[BEEF-vdW] tetragonal Al2 Y3 Zn1 [P4/mmm]: electronic DOS in a window of about ±0.4 eV centered on the Fermi energy = 0.594 states/eV per atom
[r2SCAN+D3(BJ)] hexagonal Se2 Zr1 [P6₃mc], two-dimensional crystal, layer count 1: CBM depth below vacuum = 5.13 eV [experimental value: Se2 Zr1 (P-3m1): electron affinity = 5.02 eV ((001) face, photoemission threshold minus known band gap)]